Calculated properties

| Formula | Space group | System | Method | Remark | Result | expt. |
|---|---|---|---|---|---|---|
| Li5ScN2Te | P4/mmm, No. 123 | - | PET-OMat-S (machine-learned potential) | without LO-TO splitting | highest-frequency Γ mode without LO–TO splitting 671 cm-1 | - |
| B2 FeRh | - | - | PBEsol | - | mean density of states in a window of roughly ±0.2 eV centred on EF 1.012 states/eV per atom; Fermi-surface average of vF 3.090 10⁵ m/s; degree of spin polarisation around EF -73.54 %; maximum site-projected spin moment 3.134 μ_B | ordered moment = 3.17 μB (CsCl type, for Fe, ferromagnetic state above 320 K, near-equiatomic) |
| Ni3WO6 | R3, No. 146 | - | PBEsol | - | magnetization M 0.2 μB per atom | - |
| tetragonal TlInTe2 | I4/mcm, No. 140 | [100]–[001] shear strain: +4.5% | GLLB-SC | - | conduction-band effective mass 0.20 m_e | - |
| antifluorite Li2Se | Fm-3m | - | HSE06 | - | calculated lowest direct band-gap energy E_dir 4.311 eV | - |
| FeNiB2 | Amm2, No. 38 | - | r²SCAN | - | mean density of states in a window of roughly ±0.2 eV centred on EF 0.277 states/eV per atom; Fermi-surface average of vF 4.359 10⁵ m/s; degree of spin polarisation around EF 9.82 %; maximum site-projected spin moment 1.629 μ_B | - |
| wurtzite AlSb | P6_3mc, No. 186 | ε_biax = +1.5% in the (0001) plane | PBE+D3(BJ) | - | strain-induced change in total energy 4.860 meV/atom; ⟨σ∥⟩ (tension positive) 1.734 GPa | - |
| Zr3GeO8 | Pmmm, No. 47 | +1% axial strain in the [010] direction | rigid-ion Morse (force field) | - | average volume per atom 12 A^3/atom | unstrained Zr3GeO8 (I-42m): volume = 10.91 Å³/atom (diffraction) |